Hf₂CI₂ (P2₁/m) by hybrid DFT (HSE06) => theoretical bandgap energy 0.00 eV
ScAlSe₃ (C2/m) by DFT (r2SCAN) => total magnetic moment per atom 0.00 Bohr magnetons per atom
PrC₁₆Br₂ (Imma) by r2SCAN+rVV10 (remark: 4f levels left out) => theoretical bandgap energy 0.00 eV
Fe₂CoPd₃ (P4/mmm) by DFT (r2SCAN) => density 10.06 g/cc, formation energy with respect to competing phases 46 meV atom⁻¹, E_coh per atom 4.53 eV/atom, density of states at the Fermi level 0.54 per eV per atom
Sr₃Mg₄Si₄ (I4/mmm) by DFT (r2SCAN) => cell volume per atom 24.3 A^3/atom
Bi₂ZnCl₄ (R3̄c) by r2SCAN+rVV10 => formation energy from the elements -1.01 eV/atom
InSb₂Se₃S₃ (P3̄1m) by r2SCAN+rVV10 => cell volume per atom 24.7 A^3/atom
PtSbAs (Pbca) by r2SCAN+rVV10 => incompressibility 135 GPa
NbNi₄Cu₄InGa₆ (P4̄3m) by hybrid DFT (HSE06) => theoretical bandgap energy 0.00 eV
Sr₄Ru₃O₁₂ (R3̄) by DFT (r2SCAN) => cell volume per atom 12.5 A^3/atom
RbCa23BiZr3O32 (Fmm2) by r2SCAN0 => cell volume per atom 14.7 A^3/atom
corundum-type Mg₄Ta₂O₉ (0001) surface by band alignment in G0W0 (on r2SCAN's bands) (remark: about 1.7 eV more on a face of like energy) => IP (G0W0, most stable surface) 7.18 eV, E_vac − E_CBM (G0W0, most stable face) 0.23 eV
Hf₆Ge₇Se₇ (Cmc2₁) by r2SCAN+rVV10 => formation energy from the elements -0.98 eV/atom
Bi12HfO20 (I23) by hybrid DFT (HSE06) => theoretical bandgap energy 3.40 eV
tungsten trioxide (WO₃) (Ima2) by DFT (r2SCAN) => formation energy from the elements -2.30 eV/atom [lab value: WO3 (monoclinic, P21/c): formation enthalpy -842.7 kJ/mol (298 K)]
argyrodite Ag₇PSe₆ by the study of doping limits (r2SCAN, against HSE06's band edges) => n-type doping limit below the CBM 0.11 eV
PbTiO₄ (100) surface (Pca2₁) by HSE06, as a correction to r2SCAN+rVV10 => HSE06-calculated ionization energy (IE) 8.32 eV, hybrid-functional (HSE06) electron affinity at the most stable facet 5.82 eV
BaSi2O5 (P21/c) by DFT (r2SCAN) => formation energy from the elements -3.13 eV/atom [lab value: BaSi2O5 (Pnma): formation enthalpy -585.5 kcal/mol (298 K)]
BeCdGe₂As₄ (Pc) by hybrid DFT (HSE06) => theoretical Eg (direct) 1.20 eV, theoretical band gap including spin-orbit coupling 0.93 eV
W7O16 (Imm2) by r2SCAN+U => theoretical bandgap energy 0.00 eV
MoZn₄In₇Sn₄Sb₁₅Br (P1) by r2SCANh => cell volume per atom 32.5 A^3/atom
Rb₆Cr₂Se₇ (001) surface (C2) by r2SCAN+rVV10 => specific surface energy 0.23 J m⁻²
Zn3CrN4 (Pmn21) by DFT (r2SCAN) => total magnetic moment per atom 0.00 Bohr magnetons per atom
SmRu₂Si₂ (105) surface (I4/mmm) by DFT (LDA) => workfunction 3.96 eV
Y2Si2O7 (Fd-3m) by DFT (r2SCAN) => cell volume per atom 10.1 A^3/atom [lab value: Y2Si2O7 (C2/m): volume 12.92 Å³/atom (280 K, diffraction)]
MgTi₆Ru₇ (32̄1̄2) surface (R3̄) by DFT (r2SCAN) => workfunction 4.48 eV
AgTcO3 (R-3c), (11-23) surface by DFT (r2SCAN) (remark: perhaps lowered by a distortion) => specific surface energy 0.79 J m⁻²
RhPd₅ (P3̄m1) by DFT (r2SCAN) => maximum atomic magnetic moment μ_max 1.22 μB, saturation magnetization 0.43 T, magnitude of the spin polarization at the Fermi level 42 %, energy by which FM order is favored over the best competing order 25 meV per magnetic atom
Cu₆ZnO₈ (111) surface (Fm3̄m) by DFT (r2SCAN) => specific surface energy 0.75 J m⁻²
Sr₇Si₂₁N₃₂ (Pm) by DFT (r2SCAN) => incompressibility 169 GPa
Ni₂GaGe₂ (P3̄m1) by DFT (r2SCAN) => total magnetic moment per atom 0.00 Bohr magnetons per atom
K₃Sr₁₆Sm₅As₂S₂₂ (Cm) by hybrid DFT (HSE06) (remark: 4f levels left out) => theoretical band gap including spin-orbit coupling 2.13 eV